Computed values

[rev-vdW-DF2] GeSnS2Se2 (P3m1): mean atomic volume = 23.0 Å³ per atom
[PET-OMat-S (machine-learned potential)] layered perovskite Sr2RuO4 (I4/mmm, no. 139): mean atomic volume = 14.0 Å³ per atom; vs lab value: volume 13.60 Å³/atom (diffraction)
[PET-MAD-S 1.6 (machine-learned potential)] HfZrSi2O8 (I-4m2), +2.4% uniaxial strain along [100]: mean atomic volume = 11.0 Å³ per atom
[PBE] LaYAl2O6 (I-42m, no. 121): mean atomic volume = 10.7 Å³ per atom
[MACE-MPA-0 (machine-learned potential)] MnSnNSb (P3m1, no. 156): mean atomic volume = 21.1 Å³ per atom
[vdW-DF-cx] CrN (P63/mmc) (remark: doubtful): mean atomic volume = 8.0 Å³ per atom; vs lab value: CrN (Fm-3m): volume 8.92 Å³/atom (diffraction)
[EAM (force field)] Ti3Cu2Al (Pmmn, no. 59) (remark: doubtful: it relaxed to a cell whose proportions differ from the given one's by over 8%): mean atomic volume = 15.6 Å³ per atom
[PET-MAD-S 1.6+D3(BJ) (machine-learned potential)] Mo4S5Se3 (Pm), -1.6% biaxial strain in the (001) plane: mean atomic volume = 18.4 Å³ per atom
[PBE] Al3As2Sb (P3m1, no. 156): mean atomic volume = 25.7 Å³ per atom
[r2SCAN] CdZnSn2O6 (R3): mean atomic volume = 12.2 Å³ per atom
[PET-MAD-S 1.6+D3(BJ) (machine-learned potential)] YInN2 (Cm, no. 8): mean atomic volume = 13.4 Å³ per atom
[PBE] FeO2 (Fd-3m, no. 227): mean atomic volume = 10.6 Å³ per atom; vs lab value: FeO2 (P1): volume 14.21 Å³/atom (diffraction)